Simulation summary

Formula & Symmetry & Functional & Bulk elastic modulus [GPa] & measured \\
\hline
IrOs4WSc2B2 & #127 & DFT-PBEsol & 294 & - \\
MgScZrN3 & Imm2 & DFT (r2SCAN) & 203 & - \\
Mn2Ti3H2 & #139 & DFT-PBEsol & 171 & - \\
Ca3Li5GeN5 & #1 & DFT (r2SCAN) & 76 & - \\
Ta2Mn4O9 & #165 & r2SCAN+U & 159 & bulk modulus = 153.3 GPa (powder, high-pressure synchrotron XRD) \\
VGaFe2O6 & #1 & r2SCAN+U & 168 & - \\
CNCl & #59 & DFT (r2SCAN) & 7 & - \\
LiBO2 & I-42d & DFT (r2SCAN) & 172 & - \\